Simulation summary

crystal & symmetry & theory & result & experiment \\
\hline
A15 V$_{3}$Ir & - & GGA-PBE & P-wave velocity 6.21 km/s; transverse sound velocity 3.43 km/s; Debye temperature 474 K & Debye temperature 460 K (calorimetric, specific heat) \\
YAuGe & P6$_{3}$mc & revPBE & P-wave velocity 3.97 km/s; transverse sound velocity 2.17 km/s; Debye temperature 259 K & Debye temperature 289 K (calorimetric, T^3 term of the low-temperature specific heat) \\
antimonselite (antimony(III) selenide) & - & rev-vdW-DF2 & P-wave velocity 2.80 km/s; transverse sound velocity 1.51 km/s; Debye temperature 161 K & Debye temperature 240 K (orthorhombic) \\
zinc-blende cadmium(II) sulfide & F$\bar{4}$3m & optB86b-vdW & P-wave velocity 4.10 km/s; transverse sound velocity 1.81 km/s; Debye temperature 205 K & CdS (P63mc): longitudinal speed of sound 4.5 km/s (300 K), transverse speed of sound 1.8 km/s (300 K); CdS (wurtzite, P63mc): Debye temperature 220 K \\
gallium(III) arsenide (GaAs) & - & r²SCAN & P-wave velocity 5.07 km/s; Debye temperature 348 K & longitudinal speed of sound 5150 m/s, Debye temperature 360 K (effective value at 300 K) \\
fluorite cadmium(II) fluoride & Fm$\bar{3}$m & r²SCAN+D4 & P-wave velocity 5.02 km/s; transverse sound velocity 2.34 km/s; Debye temperature 329 K & longitudinal speed of sound 4.829 km/s (fluorite, 295 K, Hill average of single-crystal constants, ultrasonic pulse), transverse speed of sound 2.274 km/s (fluorite, 295 K, Hill average of single-crystal constants, ultrasonic pulse), Debye temperature 321.9 K (fluorite, 295 K, from elastic constants, Hill average of single-crystal constants, ultrasonic pulse) \\
sodium (Na) & Im$\bar{3}$m & SCAN & P-wave velocity 3.23 km/s; transverse sound velocity 1.58 km/s; Debye temperature 147 K & longitudinal speed of sound 3310 m/s, or 3.31 km/s (293 K), transverse speed of sound 1620 m/s, or 1.62 km/s, Debye temperature 158 K (low temperature limit) \\
EuIr2Si2 & I4/mmm & r²SCAN & P-wave velocity 5.00 km/s & - \\